{"compound": "BiOCl", "system": "2D slab", "method": "DFT-PBEsol", "lattice constant a [angstrom]": 3.843, "mean NN distance [angstrom]": 2.552, "geometric thickness (center to center of the outermost atoms) [angstrom]": 5.289}
{"compound": "ordered CdTe0.5Se0.5", "space_group": "P-4m2", "system": "-1.2% (110) biaxial strain", "method": "PBEsol+D3(BJ)", "calculated VBM–CBM gap [eV]": 0.31}
{"compound": "Cu2Te", "space_group": "I41/amd", "measured": "Cu2Te (phase not stated): formation enthalpy -10 kcal/mol (298 K)", "method": "DFT-PBE", "formation energy per atom [eV atom⁻¹]": 0.19}
{"compound": "Hf2Zr3O10", "space_group": "R-3m", "system": "+3% biaxial strain in the (11-20) plane", "method": "SevenNet-l3i5+D3(BJ) (machine-learned potential)", "energy relative to the unstrained structure [meV per atom]": 23.19, "mean in-plane normal stress in the tension-positive convention [GPa]": 11.26}
{"compound": "ordered EuSe0.5Te0.5", "space_group": "R-3m", "system": "+1.6% (0001) biaxial strain", "method": "SevenNet-l3i5 (machine-learned potential)", "V/N [Å³/atom]": 33.0}
{"compound": "ordered Ge0.375Si0.625", "space_group": "Cm", "method": "SevenNet-l3i5 (machine-learned potential)", "V/N [Å³/atom]": 21.6}
{"compound": "Nb2O5", "space_group": "C2/m", "measured": "Nb2O5 (H, P2/m): highest zone-centre phonon 995 cm⁻¹ (298 K)", "method": "DFT-PBEsol", "remark": "without LO-TO splitting", "highest Γ-point phonon frequency [1/cm]": 956}
{"compound": "ScTaO4", "space_group": "Cmmm", "system": "-3.6% (001) biaxial strain", "method": "PBE0", "calculated Eg^dir [eV]": 4.919}
{"compound": "InAlPAs", "space_group": "Pmm2", "method": "PBE0@PBE", "calculated VBM–CBM gap [eV]": 2.19}
{"compound": "MnFeB2", "space_group": "P21/m", "system": "+1% (001) biaxial strain", "method": "DFT-PBEsol", "lattice constant a [angstrom]": 4.063, "unit cell dimension b [angstrom]": 2.979, "lattice parameter c [angstrom]": 5.287, "D_calc [g/cm³]": 6.872, "mean NN distance [angstrom]": 1.968, "minimum distance from B to its nearest neighbors [angstrom]": 1.806}
{"compound": "LiNbO3", "space_group": "Amm2", "measured": "LiNbO3 (R3c): smallest direct gap 4.12 eV (optical absorption)", "method": "HSE06@PBE", "calculated Eg^dir [eV]": 5.195}
{"compound": "Sr2RuFeO6", "space_group": "P4/mmm", "system": "+0.75% uniaxial strain along [110]", "method": "revPBE+U", "remark": "doubtful: the cell isn't fully relaxed", "net spin moment [μ_B/atom]": 0.48}
{"compound": "CdHg5S6", "space_group": "Pm", "system": "-2.25% biaxial strain in the (001) plane, other dimensions held", "method": "DFT-PBEsol", "remark": "doubtful: it includes the strain energy of another functional's geometry", "energy relative to the unstrained structure [meV per atom]": -4.554}
{"compound": "PdNi7Si8", "space_group": "Cm", "system": "-3% (001) biaxial strain", "method": "RPBE", "density of states N(E) averaged over approximately EF ± 0.4 eV [states/eV per atom]": 0.308}
{"compound": "PtCoOSe", "space_group": "R3m", "system": "under uniaxial strain of +2.25% in the [1-100] direction, other dimensions fixed", "method": "DFT-PBE", "Fermi-surface average of vF [10⁵ m/s]": 3.085, "energy relative to the unstrained structure [meV per atom]": 3.331, "σ (uniaxial, tension positive) [GPa]": 3.519}
{"compound": "Pb3CdS4", "space_group": "Pmmm", "system": "-1% (001) biaxial strain", "method": "SevenNet-0 (machine-learned potential)", "V/N [Å³/atom]": 25.2}
{"compound": "Na2LiBi3S6", "space_group": "P2/m", "method": "hybrid DFT (HSE06)", "remark": "doubtful: the step to a band edge, which was taken from another method's bands, may not hold here", "calculated VBM–CBM gap [eV]": 0.00}
{"compound": "Ba3Ge2", "space_group": "P43212", "system": "same cell size and shape as Ba3Sn2", "method": "PBE+D3(BJ)", "remark": "doubtful: the gap is so narrow that the bands may be inverted", "electron effective mass [m_0]": 0.48}
{"compound": "eta-AuSn4", "space_group": "Ccce", "system": "(010)-plane biaxial strain: +1.6%, cell clamped out of plane", "method": "WC", "calculated VBM–CBM gap [eV]": 0.00}
{"compound": "Sr2NbZrO6", "space_group": "P4/mmm", "method": "PBE+U", "density of states N(E) averaged over approximately EF ± 0.2 eV [states/eV per atom]": 0.230, "polycrystalline shear modulus in the Voigt-Reuss-Hill approximation [GPa]": 83.15, "aggregate Young's modulus Y (VRH) [GPa]": 213.0, "elastic stiffness constant C11 [GPa]": 328.8, "elastic stiffness constant C12 [GPa]": 77.83, "elastic stiffness constant C13 [GPa]": 81.48}
{"compound": "CuGaPCl", "space_group": "I212121", "system": "-0.5% (001) biaxial strain", "method": "GLLB-SC", "harmonic mean of the directional hole effective masses [m_0]": 0.547}
{"compound": "chalcopyrite CuGaS2", "space_group": "I-42d", "measured": "volume 18.72 Å³/atom (diffraction)", "method": "PET-MAD-S 1.6 (machine-learned potential)", "V/N [Å³/atom]": 18.6}
{"compound": "Ge2As2Te5", "space_group": "P-3m1", "system": "+1% biaxial strain in the (0001) plane", "method": "rev-vdW-DF2", "energy relative to the unstrained structure [meV per atom]": 1.416, "mean in-plane normal stress in the tension-positive convention [GPa]": 0.833}
{"compound": "Tm3Fe13C2", "space_group": "P6/mmm", "method": "DFT-PBE", "formation energy per atom [eV atom⁻¹]": -0.11}
{"compound": "Co2Pt3Ni", "space_group": "C2/m", "method": "DFT-PBEsol", "net spin moment [μ_B/atom]": 0.87}
{"compound": "ε-FeSi", "system": "under uniaxial strain of +1.6% in the [111] direction", "method": "DFT-PBEsol", "V/N [Å³/atom]": 10.8}
{"compound": "BiSb3Te6", "space_group": "R3m", "system": "under uniaxial strain of -2.4% in the [1-100] direction", "measured": "unstrained BiSb3Te6 (alloy, R-3m): band gap 0.17 eV (FTIR absorption edge)", "method": "PBE+D3", "remark": "doubtful: the gap is so narrow that the bands may be crossed or inverted", "calculated Eg^dir [eV]": 0.024}
{"compound": "YSc3In2N6", "space_group": "Cm", "system": "under uniaxial strain of -1.5% in the [100] direction", "method": "WC", "harmonic mean of the directional hole effective masses [m_0]": 0.500}
{"compound": "Al2SeS", "space_group": "P21/m", "method": "PBE+D3(BJ)", "electron effective mass [m_0]": 1.17}
{"compound": "TiCoCu2", "space_group": "Pmmm", "method": "DFT-PBE", "V/N [Å³/atom]": 12.5}
{"compound": "Pb2TiMoO6", "space_group": "Fm-3m", "system": "same cell size and shape as Ba2TiMoO6", "method": "DFT (r2SCAN)", "calculated VBM–CBM gap [eV]": 0.00}
{"compound": "PbCdSe2", "space_group": "P4mm", "method": "rev-vdW-DF2", "density of states N(E) averaged over approximately EF ± 0.2 eV [states/eV per atom]": 0.173, "Fermi-surface average of vF [10⁵ m/s]": 5.378}